Simulation summary

crystal & space group & experiment & functional & remark & E$_{form}$ [eV per atom] \\
\hline
Ag$_3$Pt & P2/m & - & DFT (PBE) & - & 0.04 \\
TaPtSi2 & P4/mmm & - & AM05 & - & -0.51 \\
InAl3C3 & P-6m2 & - & PW91 & doubtful: it includes the strain energy of another functional's geometry & 0.28 \\
CrNiP2 & P-3m1 & - & DFT (PBEsol) & - & -0.52 \\
lithium bisulfide (LiHS) & Pmc2$_1$ & LiHS (phase not stated): formation enthalpy = -254.4 kJ/mol & DFT (r2SCAN) & - & -0.89 \\
O$_4$SeTeY$_4$ & C2/m & - & MACE-MPA-0 (machine-learned potential) & doubtful: it includes the strain energy of another functional's geometry & -3.08 \\
zinc tin nitride (ZnSnN$_2$) & R3m & - & SCAN & doubtful: it includes the strain energy of another functional's geometry & 0.07 \\
BaGe$_2$O$_7$Sn & Imma & - & DFT (PBEsol) & - & -1.85 \\
In3Al2P5 & R3m & - & PET-OMat-S (machine-learned potential) & - & -0.36 \\
BaCaMg4P4 & P2/m & - & DFT (PBE) & doubtful: it includes the strain energy of another functional's geometry & -0.95 \\
SrSi2 & P4132 & SrSi2 (I41/amd): formation enthalpy = -120.9 kJ/mol (298 K, Knudsen effusion mass spectrometry and weight loss) & DFT (PBE) & - & -0.32 \\
Ga$_4$NP$_3$ & P$\bar{4}$3m & - & DFT (PBEsol) & - & -0.31 \\